DFT results

| Crystal | Symmetry | experimental value | Method | Remark | Result |
|---|---|---|---|---|---|
| Ca2RhGa3 | P63/mmc | - | r2SCAN | - | mean Bader basin volume (Ca) 13.7 Å³; mean Bader basin volume (Rh) 24.1 Å³; mean Bader basin volume (Ga) 20.8 Å³ |
| tetragonal Cs₂Hg₆S₇ | P4₂nm | band gap 1.63 eV (tetragonal) | HSE06 | - | calculated band gap 1.53 eV |
| hexagonal KLiZnH₄ | P6₃ | - | HSE06 | - | calculated band gap 5.57 eV |
| triclinic La₅Gd₃O₁₂ | P1 | - | r²SCAN shifted to the HSE06 gap | - | onset of direct absorption at 1 per μm 5.27 eV; calculated onset above band gap 0.19 eV; onset of direct absorption at 10 per μm 5.77 eV; direct absorption at 589 nm 0.00 per μm; efficiency of an ideal solar cell 0.5 μm thick by direct absorption 0.0 % |
| orthorhombic YPdScSe₃ | Cmcm | - | r2SCAN | - | nearest neighbours (Pd–Se) 2.50 Å; nearest neighbours (Sc–Se) 2.78 Å; nearest neighbours (Y–Se) 2.87 Å |
| orthorhombic Sc₄CoCu₂ | Cmmm | - | r2SCAN | metallic, and in good metals electrons carry most of the heat | bulk over shear modulus 1.88; longitudinal sound speed 5.40 km/s; transverse sound speed 3.01 km/s; mean sound speed 3.35 km/s; Debye temperature 378 K; minimum lattice thermal conductivity 0.91 W/(m K) |
| Rb4VBr6 | R-3c | - | r²SCAN+U+rVV10 | - | calculated least direct gap 3.23 eV |
| Ca5Bi2As2 | Cmce | - | r²SCAN+rVV10 | - | mean Bader charge (Ca) 1.38 e; mean Bader charge (Bi) -1.47 e; mean Bader charge (As) -1.99 e |
| orthorhombic PbO | P2₁2₁2₁ | PbO (P4/nmm): refractive index 2.535 (at 671 nm, along c); PbO (litharge, P4/nmm): refractive index 2.665 (at 671 nm, in the basal plane, lithium line) | r²SCAN shifted to the HSE06 gap | - | refractive index at 589 nm (along a) 2.68; refractive index at 589 nm (along b) 2.64; refractive index at 589 nm (along c) 2.64 |
| monoclinic RbCoIrCl₆ | C2 | - | r²SCAN+U+rVV10 | - | energy above hull 28 meV/atom; density 3.74 g/cm³; formation energy with spin-orbit coupling -1.153 eV/atom |
| CuCrF6 | P-1 | - | r²SCAN+U | - | magnetisation 0.12 T |
| orthorhombic LaY₄Sb₅ | Immm | - | r²SCAN+rVV10 | - | unscreened plasma energy of free electrons 1.95 eV; lowest plasmon 14.67 eV; sunlight absorbed by an opaque piece 60 %; daylight through a 10 nm film 36 %; width of hyperbolic range 0.00 eV; mean interband ε2 from 800 to 2500 nm 9.0 |